{"compound": "tetragonal Ti₂MoRu", "space_group": "P4/mmm, #123", "method": "GGA-PBEsol", "⟨ρλ⟩ (orientational average) [10⁻¹⁶ Ω m²]": 6.782, "resistivity–mean free path product in the basal plane [10⁻¹⁶ Ω m²]": 6.238, "product of resistivity and electron mean free path along the c direction [10⁻¹⁶ Ω m²]": 8.214, "VRH Poisson's ratio": 0.326, "isotropic aggregate V_P [km s⁻¹]": 6.205, "isotropic aggregate V_S [km s⁻¹]": 3.153}
{"compound": "NaCl-type potassium iodide", "method": "GGA-PBEsol", "Hill shear modulus [GPa]": 6.12, "Hill Young's modulus E_H [GPa]": 15.75, "elastic stiffness constant C11 [GPa]": 29.70, "elastic stiffness constant C12 [GPa]": 3.50, "elastic stiffness constant C44 [GPa]": 3.48, "experiment": "shear modulus 6.21 GPa, Young's modulus 14 GPa, C11 26.7 GPa (adiabatic), C12 4.3 GPa (adiabatic), C44 3.7 GPa (295 K)"}
{"compound": "tetragonal B₂NP", "space_group": "I4̄2d, #122", "method": "GGA-PBEsol", "bulk elastic modulus [GPa]": 243}
{"compound": "tetragonal boron arsenate (BAsO₄)", "space_group": "I4̄, #82", "system": "lattice fixed to that of BPO₄", "method": "PBE+D3(BJ)", "remark": "doubtful", "harmonic mean of the directional hole effective masses [m₀]": 2.322}
{"compound": "tetragonal TiSiC₂", "space_group": "P4̄m2, #115", "method": "GW (G0W0@PBE)", "calculated minimum direct energy gap [eV]": 1.189}
{"compound": "InBP2", "space_group": "P3m1", "method": "GGA-PBEsol", "remark": "without LO-TO splitting", "maximum zone-center phonon frequency (no LO-TO splitting) [1/cm]": 700}
{"compound": "orthorhombic WTiC", "space_group": "Cmmm, #65", "system": "lattice fixed to that of HfTiC", "method": "GGA-PBEsol", "calculated energy band gap [eV]": 0.0}
{"compound": "orthorhombic gallium (Ga)", "space_group": "Cmce, #64", "method": "PET-OMAD-S (machine-learned potential)", "atomic volume [Å3/atom]": 19, "experiment": "volume 19.47 Å³/atom (diffraction)"}
{"compound": "Nb2CSi", "space_group": "P-6m2", "method": "r²SCAN", "lowest zone-center optical phonon frequency (negative if imaginary) [1/cm]": 155.4, "basal-plane resistivity due to electron-phonon scattering at 300 K [μΩ-cm]": 50.38, "c-axis electron-phonon resistivity at 300 K [μΩ-cm]": 119.9, "dimensionless electron–phonon coupling λ_el-ph": 0.492, "mean free path l_e of conduction electrons at 300 K [nm]": 3.747}
{"compound": "cubic beryllium carbide (Be₂C)", "space_group": "Fm3̄m, #225", "method": "HSE", "calculated energy band gap [eV]": 1.9}
{"compound": "GaAlSb2", "space_group": "P-4m2", "system": "at 6 GPa", "method": "SCAN", "calculated minimum direct energy gap [eV]": 0.935}
{"compound": "stishovite (silica)", "system": "P = 8 GPa", "method": "GGA-PBEsol", "harmonic mean of the directional hole effective masses [m₀]": 1.197, "Hill shear modulus [GPa]": 220.1, "Hill Young's modulus E_H [GPa]": 540.7, "elastic stiffness constant C11 [GPa]": 465.3, "elastic stiffness constant C12 [GPa]": 253.5, "experiment": "SiO2 (P42/mnm) at ambient pressure: shear modulus 220 GPa (ultrasonic sound velocities), Young's modulus 531 GPa (ultrasonic sound velocities); SiO2 (stishovite (rutile structure), P42/mnm) at ambient pressure: C11 453 GPa (298 K), C12 211 GPa (298 K)"}
{"compound": "ZrNbN", "space_group": "P3m1", "system": "on the lattice of ZrWN", "method": "GGA-PBEsol", "electron-phonon resistivity at 300 K [μΩ-cm]": 33}
{"compound": "InAlN2", "space_group": "P3m1", "system": "-1.6% biaxial strain in the (0001) plane", "method": "HSE06@PBE", "calculated energy band gap [eV]": 2.0, "experiment": "Al0.5In0.5N (alloy, wurtzite, P63mc): optical gap 2.56 eV (film, sputtered on sapphire, degenerate n-type 10^20-10^21 cm-3, Burstein-Moss shifted)"}
{"compound": "Si2GeSn", "space_group": "Fmm2", "system": "-1% uniaxial strain along [010]", "method": "PET-OMat-S (machine-learned potential)", "atomic volume [Å3/atom]": 26}
{"compound": "tetragonal GaBAs₂", "space_group": "P4̄m2, #115", "system": "uniaxial strain ∥ [110]: -2.4%", "method": "GGA-PBEsol", "bulk elastic modulus [GPa]": 100}